Calculated properties

When elpasolite Cs2NaLuBr6 [Fm-3m] is calculated with WC (remark: doubtful), the hole mass (harmonic mean over directions) is 1.429 m_e.

We ran r2SCAN+rVV10 on the Ti-Rh-Ni compound TiRh2Ni [#123] and found that its volume is 13.0 Å³/atom.

When Ag2CuGeTe4 [I-42m] is calculated with PBEsol, the energy of formation is -0.02 eV/atom.

When CsRb2Cl3 (cesium rubidium chloride) [#164] is calculated with r²SCAN, the mean electron mass is 0.43 m_e.

We ran r2SCAN+D3(BJ) on NaAlPH [#186] (at 10 gigapascals) and found that its mean electronic relative permittivity is 5.638, its long-wavelength refractive index (mean over directions) is 2.374 and its birefringence (extraordinary less ordinary index) is -0.327.

We ran PBEsol on InGa5Sb6 (indium gallium antimonide) [#25] and found that its calculated band gap is 0.00 eV.

We ran vdW-DF-cx on CsAuSe3 (cesium gold selenide) [#15] (shear strain of +3.6% between the [001] and [010] directions) and found that its calculated band gap is 0.76 eV.

We ran PET-MAD-S 1.6+D3(BJ) (machine-learned potential) on Mg3ZnO4 (magnesium zinc oxide) [#166] (uniaxial [1-100] strain of +0.8%) and found that its mean lattice thermal conductivity at 300 K is 12.89 W/(m K), its lattice thermal conductivity across the c axis at 300 K is 15.88 W/(m K), its lattice thermal conductivity along the c axis at 300 K is 6.907 W/(m K) and its mean lattice thermal conductivity at 300 K with a single isotope of each element is 13.51 W/(m K).

We ran PBEsol on the Sc-Pd-Ag compound ScPd2Ag [#123] and found that its volume is 15.8 Å³/atom.

When Ga2B2P3Sb [#160] is calculated with MACE-MPA-0 (machine-learned potential), the energy of formation is -0.06 eV/atom.

We ran r²SCAN on K4OBrI [#107] and found that its volume is 33.0 Å³/atom.

When the Mg-Y-Au-Ga compound MgYAu2Ga2 [#164] is calculated with rev-vdW-DF2, the density of states within about 0.2 eV of the Fermi level is 0.463 states/eV per atom.

When Ba4AsSbBr2 [#10] is calculated with HSE06 (remark: doubtful), the mean electron mass is 0.44 m_e.

When Mg6SiSn [#38] is calculated with r²SCAN, the volume is 21.2 Å³/atom.

When CdGa2O4 (cadmium gallium oxide) [#227] (constrained to the ZnGa2O4 lattice) is calculated with HSE06, the calculated smallest direct gap is 4.168 eV. Measurements on unstrained CdGa2O4 (Fd-3m) find a band gap of 3.5 eV (powder, diffuse reflectance).

When Sc6Lu2InS3 (scandium lutetium indium sulfide) [#12] is calculated with r2SCAN+rVV10, the energy of formation is -1.16 eV/atom.

When NbSn3Se8 (niobium tin selenide) [#10] is calculated with r2SCAN+D3(BJ) (remark: without LO-TO splitting), the top optical phonon is 259 cm-1.

We ran HSE06 on MgZnSe2 (magnesium zinc selenide) [#115] (+1.5% biaxial strain parallel to (001)) and found that its calculated band gap is 2.80 eV.

When Ga2SbAs [R3m] (2 + 2 superlattice) is calculated with PET-OMat-S (machine-learned potential), the volume is 26.9 Å³/atom.

We ran rVV10 on Co2NiIn3 [C2/m] and found that its calculated band gap is 0.00 eV.

When NiAu2Zn3 [P4/mmm] is calculated with optB88-vdW, the volume is 14.8 Å³/atom.

We ran HSE06 on the Ta-Cu-Al compound TaCu5Al4 [#123] and found that its energy of formation is -0.15 eV/atom.

When ZrTiO4 (zirconium titanium oxide) [#7] (constrained to the HfZrO4 lattice) is calculated with PBEsol, the lowest optical phonon at the zone centre (negative if imaginary) is 92.01 cm⁻¹.

When Cs3Ag2AuCl6 [C2/m] is calculated with HSE06, the bulk modulus is 8 GPa.